Computed values

We ran r2SCAN on hexagonal C<sub>2</sub>HfSi (#186) (ε<sub>biax</sub> = +0.5% in the (10-10) plane) and found that its cell volume per atom is 13.2 Å³ per atom.

We ran PBE on tetragonal BiNa<sub>2</sub>O<sub>6</sub>Ta (#123) (under uniaxial strain of +2% in the [100] direction) and found that its cell volume per atom is 13.8 Å³ per atom.

We ran PBEsol on hexagonal GaO<sub>3</sub>Sc (#194) (under uniaxial strain of -1% in the [0001] direction) and found that its cell volume per atom is 11.0 Å³ per atom.

We ran MACE-MPA-0 (machine-learned potential) on orthorhombic Hf<sub>2</sub>N<sub>5</sub>Ti<sub>2</sub>W (#44) and found that its cell volume per atom is 10.7 Å³ per atom.

We ran PET-OMat-S (machine-learned potential) on orthorhombic CoFe<sub>2</sub>Rh (#63) and found that its cell volume per atom is 12.6 Å³ per atom.

We ran PBE on monoclinic BaO<sub>8</sub>P<sub>2</sub>Sn (#12) (under uniaxial strain of +0.8% in the [001] direction) and found that its cell volume per atom is 15.0 Å³ per atom. As measured, unstrained BaO8P2Sn (C2/m) has a volume of 14.13 Å³/atom (293 K, diffraction).

When Ni2Si (Fm-3m) is calculated with PBE, the cell volume per atom is 12.5 Å³ per atom. Experimentally, Ni2Si (P63/mmc) has a volume of 10.51 Å³/atom (diffraction).

When monoclinic As<sub>2</sub>GaIn<sub>2</sub>P (#8) (ε<sub>biax</sub> = -2% in the (001) plane) is calculated with r2SCAN+D4, the cell volume per atom is 24.7 Å³ per atom.